| formula | space group | system | measured | theory | V/N [Å^3/atom] |
|---|---|---|---|---|---|
| Pb4C3Ge | Amm2, #38 | - | - | PET-OMAD-S (machine-learned potential) | 21.4 |
| ordered Hf0.5Zr0.5O2 | P-4m2, #115 | -1.5% uniaxial strain along [001] | - | DFT (PBE) | 11.2 |
| zinc-blende gallium bismuthide | - | +0.8% uniaxial strain along [001] | - | DFT (PBEsol) | 31.8 |
| L21 Ni2CuSn | - | +2.4% uniaxial strain along [111] | unstrained Ni2CuSn (Fm-3m): volume 13.05 Å³/atom (diffraction) | DFT (PBE) | 13.6 |
| ordered Mg2Ge0.5Si0.5O4 | P3m1, #156 | +1.6% uniaxial strain along [0001] | - | PET-MAD-S 1.6 (machine-learned potential) | 10.8 |
| 3C-SiC | F-43m | +1% uniaxial strain along [001] | unstrained SiC (F-43m): volume 10.35 Å³/atom (diffraction) | GFN1-xTB (tight binding) | 11.3 |
| MgZn5O6 | P3m1, #156 | -2% uniaxial strain along [1-100] | - | PET-MAD-S 1.6 (machine-learned potential) | 11.7 |
| sodium lanthanum titanate | Amm2, #38 | -2.4% biaxial strain in the (010) plane | - | SevenNet-0+D3(BJ) (machine-learned potential) | 11.4 |